Within PBEsol, LaGeNO2 (Imma) is found to have a VRH shear modulus G of 95.19 GPa, a Hill Young's modulus E<sub>H</sub> of 244.2 GPa, a VRH Poisson's ratio of 0.283, a polycrystalline P-wave velocity of 6.499 km s⁻¹ and a v<sub>t</sub> (polycrystal) of 3.576 km s⁻¹. Within rVV10, Cu<sub>2</sub>TeF<sub>6</sub> (R-3, rhombohedral) (remark: doubtful: the gap is so narrow that the bands may be inverted) is found to have a m<sub>h</sub>* (harmonic average over directions) of 7.360 m_e. rhodium metal (I4/mmm, tetragonal) was studied in r²SCAN, where its volume equals 14 A^3/atom. Experiment gives Rh (Fm-3m) a volume of 13.75 Å³/atom (diffraction). Within HSE06, ZnAu<sub>3</sub>La<sub>4</sub> (P4/mmm, tetragonal) (at 8 GPa) is found to have a computed band-gap energy of 0.0 eV. InAgCa<sub>2</sub> (P4/mmm, tetragonal) was studied in r²SCAN, where its N(E) within ~0.2 eV of E<sub>F</sub> equals 0.613 states/eV per atom. ZnAg<sub>2</sub>GeTe<sub>4</sub> (I-4, tetragonal) was studied in r²SCAN, where its a-axis lattice constant equals 6.355 Å, its c-axis length equals 12.10 Å, its D<sub>calc</sub> equals 5.874 g/cm3 and its average nearest-neighbor distance equals 2.667 Å. Within HISS, PbLi<sub>2</sub>GeCl<sub>6</sub> (R3, rhombohedral) is found to have a Debye temperature (elastic) of 157.8 K. Within PBEsol, MgCaRb<sub>2</sub>Sb<sub>2</sub> (P-4m2, tetragonal) (remark: without LO-TO splitting) is found to have a highest-frequency Γ mode without LO–TO splitting of 219 cm^-1. Within PBEsol, InNi<sub>4</sub>Y (F-43m, cubic) is found to have a volume of 14 A^3/atom. AlB2-type chromium diboride (+0.75% shear strain between [1-100] and [11-20]) was studied in LAK, where its net magnetization equals 0.7 Bohr magnetons per atom. Within TM, CoPt3Al4 (R3) (remark: doubtful: it includes the strain energy of another functional's geometry) is found to have an excess enthalpy over a mechanical mixture of P213 PtAl and P213 CoAl of 29.05 meV atom⁻¹. Within HSE06, Ni<sub>7</sub>Ge (Fm-3m, cubic) (+3.6% biaxial strain in the (001) plane) (remark: doubtful) is found to have a volume of 11 A^3/atom. Within PET-OMAD-S (machine-learned potential), Al<sub>3</sub>In<sub>3</sub>Sb<sub>5</sub>As (P3m1, trigonal) (remark: without LO-TO splitting) is found to have a highest-frequency Γ mode without LO–TO splitting of 333 cm^-1. Ti4Mg3 (P6/mmm) was studied in LDA, where its formation energy equals 0.3 eV atom⁻¹. Within PET-OMat-S (machine-learned potential), InLaSe<sub>2</sub> (Pmn2<sub>1</sub>, orthorhombic) is found to have a formation energy of -1.4 eV atom⁻¹. Within r²SCAN, SnSiGe<sub>2</sub> (P3m1, trigonal) (+1% biaxial strain in the (0001) plane) is found to have an a-axis lattice constant of 4.149 Å, a c-axis length of 6.798 Å, a D<sub>calc</sub> of 4.785 g/cm3, an average nearest-neighbor distance of 2.510 Å, a shortest Si–X distance (X in the first shell) of 2.505 Å and a maximum first-shell Si–neighbour separation r<sub>max</sub> of 2.612 Å. Within r²SCAN, CdZn<sub>5</sub>Te<sub>6</sub> (P31m, trigonal) is found to have a formation energy of -0.6 eV atom⁻¹. AgBSSe (I2<sub>1</sub>2<sub>1</sub>2<sub>1</sub>, orthorhombic) was studied in r²SCAN (remark: doubtful: two programs disagree under PBEsol), where its electron effective mass equals 0.35 m_e. GaAg<sub>3</sub> (P-6m2, hexagonal) was studied in HSE06, where its N(E) within ~0.2 eV of E<sub>F</sub> equals 0.161 states/eV per atom and its average v<sub>F</sub> equals 14.39 10⁵ m/s. RuSrBa<sub>2</sub>O<sub>6</sub> (I4/m, tetragonal) (-1.5% biaxial strain in the (001) plane, other dimensions held) was studied in vdW-DF2 (remark: not the ground state), where its net magnetization equals 0.2 Bohr magnetons per atom. Within PBEsol, Sn<sub>2</sub>SrAs<sub>2</sub> (C2/m, monoclinic) is found to have a volume of 27 A^3/atom. Experimentally, Sn2SrAs2 (R3m) has a volume of 27.27 Å³/atom (diffraction). Sn<sub>3</sub>S<sub>2</sub>Se<sub>4</sub> (P-3m1, trigonal) (+3% biaxial strain in the (0001) plane) was studied in PET-OMAD-S+D3(BJ) (machine-learned potential) (remark: doubtful: it relaxed to a cell whose proportions differ from the given one's by over 8%), where its volume equals 23 A^3/atom. Within r²SCAN, silver aluminate (Pna2<sub>1</sub>, orthorhombic) (-3.6% biaxial strain in the (001) plane) (remark: without LO-TO splitting) is found to have a highest-frequency Γ mode without LO–TO splitting of 882 cm^-1. When unstrained AgAlO2 (3-layer polytype, R-3m) is measured, the highest zone-centre phonon is 711 cm⁻¹ (powder, Raman). TaHf<sub>3</sub>CN<sub>3</sub> (Pm-3m, cubic) was studied in SevenNet-l3i5 (machine-learned potential), where its volume equals 12 A^3/atom. Ba3SiO5 (I4/mcm) was studied in r2SCAN+D3(BJ), where its lowest zone-center optical phonon frequency (negative if imaginary) equals 47.21 cm^-1, its orientationally averaged electronic relative permittivity ε<sub>r</sub>,∞ equals 3.570, its isotropically averaged refractive index n(λ → ∞) equals 1.889 and its extraordinary minus ordinary refractive index equals -0.013. Within r²SCAN, Cd<sub>4</sub>MgS<sub>5</sub> (Imm2, orthorhombic) is found to have a D<sub>calc</sub> of 4.245 g/cm3, an average nearest-neighbor distance of 2.506 Å, an a-axis lattice constant of 4.129 Å, a b-axis length of 20.63 Å, a c-axis length of 5.824 Å and a mean interatomic distance between sulfur and its 4 nearest neighbouring atoms of 2.527 Å. Ag<sub>2</sub>NaCsSe<sub>2</sub> (P-3m1, trigonal) was studied in PBEsol+D3(BJ), where its formation energy equals -0.6 eV atom⁻¹. stannite-type ZnCu<sub>2</sub>GeTe<sub>4</sub> was studied in PET-MAD-S 1.6 (machine-learned potential), where its lattice thermal conductivity at 300 K, averaged over x, y and z equals 11.15 W/(m K), its κ<sub>lat</sub> ⊥ c at 300 K equals 11.46 W/(m K), its phonon thermal conductivity along the c-axis at 300 K equals 10.54 W/(m K) and its Tr(κ<sub>L</sub>)/3 at 300 K with zero isotopic mass variance equals 11.48 W/(m K). In the lab, ZnCu2GeTe4 (I-42m) shows a thermal conductivity of 3.8 W/(m K) (295 K, less the electrons' part, room-temperature lattice conductivity). Within PBEsol, AuZnPd<sub>2</sub>Sc<sub>2</sub> (Amm2, orthorhombic) is found to have a formation energy of -0.8 eV atom⁻¹. TiCs<sub>2</sub>Se<sub>3</sub> (Cmcm, orthorhombic) was studied in HSE06 (remark: without LO-TO splitting), where its highest-frequency Γ mode without LO–TO splitting equals 360 cm^-1. Within HSE06, PdBe<sub>5</sub> (F-43m, cubic) is found to have a formation energy of -0.4 eV atom⁻¹. Within r2SCAN-L, CoMn (Pm-3m) is found to have a net magnetization of 2.0 Bohr magnetons per atom.